First-principles data

## Cu2Hg2O5 (space group P-1)
r2SCAN+rVV10 results
formation energy: -0.52 eV/atom

## Mn2VS3 (space group Pbcm)
r2SCAN+rVV10 results
formation energy: -1.18 eV/atom

## AsBMg4Se4 (space group Pca2_1)
r2SCAN+rVV10 results
formation energy: -1.12 eV/atom

## Mo2NW (space group Pmma)
DFT (r2SCAN) results
formation energy: -0.19 eV/atom

## In3WN5 (space group I-42d)
DFT (r2SCAN) results
formation energy: -0.10 eV/atom

## rock-salt yttrium(II) oxide
DFT (r2SCAN) results
formation energy: -2.99 eV/atom

## Mo2O7Si (space group C2)
r2SCAN+rVV10 results
formation energy: -2.35 eV/atom

## Zr3B2P8O24F10 (space group P-1)
r2SCAN+rVV10 results
formation energy: -2.85 eV/atom

## Ga2MoO5 (space group C2/m)
DFT (r2SCAN) results
formation energy: -2.04 eV/atom

## BrMg2N (space group R-3m)
DFT (r2SCAN) results
formation energy: -1.14 eV/atom

## CoHPr (space group I4_1/amd)
DFT (r2SCAN) results
formation energy: -0.22 eV/atom

## Ir2O6W (space group P4_2/mnm)
B3LYP results
formation energy: -1.43 eV/atom

## NiSe2 (nickel diselenide) (space group P6_3/mmc)
r2SCAN+rVV10 results
formation energy: -0.29 eV/atom
experimental value: NiSe2 (Pa-3): formation enthalpy -108.9 kJ/mol (298 K, quoted from Gmelin's Handbook of Inorganic Chemistry)

## AgTaSb2Te6 (space group P-1), no spin
r2SCAN+rVV10 results
formation energy: -0.17 eV/atom

## Ga9W (space group C2/m)
DFT (r2SCAN) results
formation energy: 0.02 eV/atom

## FeMn (space group P4/mmm)
DFT (r2SCAN) results
formation energy: 0.06 eV/atom

## GeO7W2 (space group P1)
r2SCAN+U+rVV10 results
formation energy: -1.98 eV/atom

## Fe4Re (space group I4/mmm)
DFT (r2SCAN) results
formation energy: 0.02 eV/atom

## GaNO4Sn (space group Pmn2_1)
r2SCAN+rVV10 results
formation energy: -1.59 eV/atom

## GdV (space group P4/nmm)
DFT (r2SCAN) results
formation energy: 0.18 eV/atom

## La2Zn2BN3 (space group Pmma)
DFT (r2SCAN) results
formation energy: -0.95 eV/atom

## F7GaHf (space group Cmme)
r2SCAN+rVV10 results
formation energy: -3.57 eV/atom

## Cu2PdPt (space group Fm-3m)
DFT (r2SCAN) results
formation energy: -0.13 eV/atom

## Mo2O5Si (space group R-3)
DFT (r2SCAN) results
formation energy: -2.28 eV/atom